compound & symmetry & system & functional & remark & result & experimental value \\
\hline
Zr3Cu2Zn & Fd-3m & neutral O_{i} defect, 24-atom cell, from the pure elements & DFT-PBE & doubtful: it includes the strain energy of another functional's geometry & formation energy -6.16 eV & - \\
Sc4InN5 & R-3m & - & DFT (LDA) & doubtful: it includes the strain energy of another functional's geometry & heat of formation -1.83 eV per atom & - \\
InGa2Al3P6 & Cm & - & PW91 & doubtful: it includes the strain energy of another functional's geometry & alloy formation enthalpy from the R3m parent compounds GaAlP2 and InAlP2 -1.047 meV atom⁻¹ & - \\
diamond cubic Si & Fd-3m & - & GFN1-xTB (tight binding) & - & V/N 22.0 Å3/atom & volume = 20.02 Å³/atom (298 K, diffraction) \\
Sn3PtSe8 & C2/m & - & PBE0@PBE & - & theoretical band-gap energy 1.54 eV & - \\
SnSiO4 & Cmmm & (010) surface, 12.9 Å film & WC & - & γ_surf 1.25 J m-2 & - \\
(001) orthorhombic LaScO3 surface & Pnma & 11.3 Å film & SevenNet-l3i5 (machine-learned potential) & - & γ_surf 1.02 J m-2 & - \\
alpha-PtO2 & P-3m1 & nanosheet, 1 layer & r2SCAN+D3(BJ) & - & EA 5.30 eV & - \\
beta-Sn3N4 & - & - & DFT-HSE06 & - & theoretical band-gap energy 1.40 eV & Sn3N4 (γ, spinel, Fd-3m): band gap = 1.55 eV \\
(010) PtAu3 surface & C2/m & 8.5 Å film & RPBE & doubtful: it includes the strain energy of another functional's geometry & γ_surf 1.16 J m-2 & - \\
(11-20) rhombohedral GeTe surface & - & 6.2 Å film & HSE06@PBE & - & theoretical band-gap energy 0.76 eV & bulk GeTe (R3m): optical gap = 0.5 eV \\
(110) HfSiO4 surface & F-43m & 5.9 Å film & DFT-PBE & - & EA 3.16 eV & - \\
MgO & Fm-3m & (110) surface, 16.5 Å film & DFT-PBE & - & γ_surf 2.14 J m-2 & MgO (Fm-3m): mean surface energy = 1 J/m² (298 K) \\
rocksalt HfN & - & neutral V_{Hf} defect, 32-atom cell, N-rich & DFT-PBE & doubtful & formation energy -1.60 eV & - \\
Mo2CoS4 & C2/m & (001) surface, 5.4 Å film & DFT-PBE & - & mean NN distance 2.235 Å; vertical distance between the film's topmost and bottommost nuclei 4.571 Å; shortest nearest-neighbor distance 2.229 Å & - \\
Cr6Cu2CN & Fm-3m & - & MACE-MPA-0 (machine-learned potential) & doubtful: the cell and its end members may not have kept one structure & alloy formation enthalpy from the Pm-3m parent compounds Cr3CuN and Cr3CuC -10.98 meV atom⁻¹ & - \\